First-principles data

crystal; symmetry; system; measured; method; calculated band gap [eV]
monoclinic Bi7MoSb24S48; #8; -; -; HSE06; 1.3
orthorhombic Ca3Mn2O7; #36; -; band gap 1.29 eV (polycrystal, 295 K, diffuse reflectance); r2SCAN+U+rVV10; 1.6
monoclinic Y2Te4O11; #15; -; -; an optimally tuned hybrid with spin-orbit coupling; 5.2
cubic Cu64O; #216; non-spin-polarized; -; r2SCAN; 0.0